Crystal  Space group  Case  Theory  Remark  Result  measured
K4SnP2  R-3m  -  DFT (PBEsol)  without LO-TO splitting  highest zone-center phonon 285 cm⁻¹  -
TaWMo2Se8  Pmm2  under biaxial strain of +3% in the (010) plane  PBE+D3(BJ)  -  volume 21.1 Å³ per atom  -
4H-gallium(II) selenide  -  -  DFT (r2SCAN)  -  hole mass (harmonic mean over directions) 0.309 m_e  GaSe (P63mc): hole mass 2.16 m_e (film, 1 layer, in the basal plane, room-temperature ARPES)
ordered Na0.5Li0.5TaS3  R32  -  BLYP  -  volume 21.3 Å³ per atom  -
ordered W0.5Mo0.5SSe  Cm  under biaxial strain of -0.5% in the (100) plane  DFT (LDA)  -  energy relative to the unstrained cell 0.766 meV/atom; mean in-plane stress, positive in tension -1.351 GPa  -
CoZn5O6  P3m1  -  DFT (PBEsol)  -  lattice constant a 3.223 Å; lattice constant c 15.70 Å; density 5.668 g/cm³; mean distance to the nearest neighbour 1.965 Å  -
KGaSSe  -  free-standing 2D crystal  HSEsol  doubtful: this k-mesh is coarse for a metal  work function 6.09 eV  -
ordered Cd0.25Zn0.75O  Amm2  under biaxial strain of -1% in the (001) plane  PET-OMAD-S (machine-learned potential)  -  volume 12.7 Å³ per atom  -
Hf3VN4  Pm-3m  -  MACE-MPA-0 (machine-learned potential)  without LO-TO splitting  highest zone-center phonon 456 cm⁻¹  -
Ti5CoSb2  I4/mcm  under biaxial strain of -3% in the (100) plane  PET-OMAD-S (machine-learned potential)  -  energy relative to the unstrained cell 20.86 meV/atom; mean in-plane stress, positive in tension -7.010 GPa  -
Hf  Fm-3m  -  DFT (PBEsol)  -  density of states at the Fermi level 1.414 states/eV per atom; mean Fermi velocity 4.859 10⁵ m/s; shear modulus (Hill average) 47.97 GPa; Young's modulus (Hill average) 125.5 GPa; elastic constant C11 147.1 GPa; elastic constant C12 90.20 GPa  Hf (P63/mmc): shear modulus 54.7 GPa (298 K, ultrasonic interferometry); Hf (alpha, hcp, P63/mmc): Young's modulus 137 GPa (293 K)
Cs3MnO3  P21/c  -  DFT (r2SCAN)  -  magnetic moment 0.00 μB per atom  -
HfTiO4  P-4m2  on the lattice of HfZrO4  GW (G0W0@PBE)  -  calculated smallest direct gap 3.661 eV  -
TiSiC2  P3m1  under biaxial strain of +2% in the (0001) plane  DFT (LDA)  -  volume 11.7 Å³ per atom  -
IrSn2  Fm-3m  4 GPa  DFT (PBE)  -  density of states within about 0.2 eV of the Fermi level 0.401 states/eV per atom; mean Fermi velocity 7.993 10⁵ m/s  -
ordered Sn0.25Ge0.25Si0.5O2  Cmmm  20 GPa  LAK  -  calculated band gap 4.67 eV  -